Computed values

When MgB2 (P6/mmm) is measured, the volume is 9.68 Å³/atom (diffraction). MgB₂ (Cmmm, orthorhombic) was studied in PBE, where its cell volume per atom equals 9.6 Å³ per atom. Within r²SCAN, TaTi₃ (Fm3̄m, cubic) is found to have a cell volume per atom of 17.4 Å³ per atom. Within PBEsol, K₂Sn₂CTe (P3m1, trigonal) is found to have a minimum optical phonon frequency ω_min at the Γ point (imaginary modes negative) of 30.33 cm-1. Within LDA, RhCo₂ (P3̄m1, trigonal) is found to have a magnetic moment of 1.26 μ_B/atom. Experiment gives GaSe (P63mc) a band gap of 3.5 eV (film, 1 layer, 77 K, scanning tunnelling spectroscopy). delta-GaSe was studied in vdW-DF2, where its calculated band gap equals 0.68 eV. Within r²SCAN, ordered Hf₀.₂₅Zr₀.₇₅Se₂ (C222, orthorhombic) is found to have a cell volume per atom of 26.8 Å³ per atom. A neutral Mg-on-Si antisite in chalcopyrite MgSiN2 (I-42d) (32-atom cell) was studied in PBEsol, where its total spin magnetic moment of the cell equals 2 Bohr magnetons and its maximum spin magnetic moment on a single atom equals 0.221 Bohr magnetons. In the lab, YSe (Fm-3m) shows a = 5.71 Å (rock-salt). rock-salt YSe was studied in LDA, where its a-axis length equals 5.649 Å, its crystallographic density Dx equals 6.185 g/cm^3, its mean NN distance equals 2.825 Å and its average nearest-neighbor distance around Y (CN = 6) equals 2.825 Å. Within PBEsol, CaCdZnSb₂(112̄0) surface (P3m1, trigonal) (6.8 Å thick layer) is found to have a calculated minimum direct band gap of 0.542 eV. Sb substituting for Sn in α-SnO (P4/nmm) (1 in 16) was studied in LDA, where its near-Fermi-level density of states (DOS, window half-width ≈ 0.4 eV) equals 0.073 states/eV per atom. In experiments on bulk Mo0.5Ru0.5 (alloy), the band gap is 0 eV (a metal, no gap). Within PBEsol, the (11-20) surface of RuMo (R-3m) (9.7 Å film) is found to have a calculated band gap of 0.00 eV. Within PBE, the (10-10) surface of HfZrC2 (R-3m) (3.8 Å film) is found to have an ionization potential (IP) of 3.67 eV.